Simulation summary

Task: estimate the PET-OMat-S (machine-learned potential) result for As2 Br1 Ca4 H1 [R-3m, rhombohedral] (R-3m order with 40% unlike pairs).
Answer: average volume per atom 25.8 Å^3/atom

Task: estimate the DFT (PBEsol) result for Cu1 La1 O1 S1 [R3m, rhombohedral].
Answer: average volume per atom 22.0 Å^3/atom
Measurements on Cu1 La1 O1 S1 (P4/nmm) find a volume of 17.00 Å³/atom (diffraction).

Q: What does SOGGA give for HfGa2-type TiAl2?
A: The average volume per atom is 15.5 Å^3/atom.
In the lab, TiAl2 (Cmmm) shows a volume of 16.09 Å³/atom (diffraction).

Task: estimate the hybrid DFT (HSE06) result for C2 Cr1 Hf4 N3 [I4mm, tetragonal] (remark: not the ground state; doubtful).
Answer: average volume per atom 11.5 Å^3/atom

Q: What does hybrid DFT (HSE06) give for Co1 Hg4 Y5 [P4/mmm, tetragonal] (at 1 GPa)?
A: The average volume per atom is 24.3 Å^3/atom.

Task: estimate the MACE-MPA-0 (machine-learned potential) result for Cu1 O2 P1 Pt1 [Cmc2_1, orthorhombic].
Answer: average volume per atom 14.2 Å^3/atom

Q: What does DFT (r2SCAN) give for Fe4SiGe3 [Im-3m]?
A: The average volume per atom is 11.3 Å^3/atom.

Task: estimate the SCAN+rVV10 result for InGaMgO4 [R3m].
Answer: average volume per atom 11.5 Å^3/atom

Task: estimate the DFT (r2SCAN) result for Au1 Ga3 Zr2 [R-3m, rhombohedral] (+1.2% biaxial strain in the (11-20) plane).
Answer: average volume per atom 17.7 Å^3/atom

Task: estimate the DFT (PBEsol) result for Ag2 Pb2 Y1 [I4/mmm, tetragonal].
Answer: average volume per atom 24.4 Å^3/atom

Q: What does DFT (PBEsol) give for In1 Y2 Zn1 [P4/mmm, tetragonal]?
A: The average volume per atom is 23.5 Å^3/atom.

Q: What does DFT (r2SCAN) give for Al1 Mn1 [P4/mmm, tetragonal]?
A: The average volume per atom is 13.4 Å^3/atom.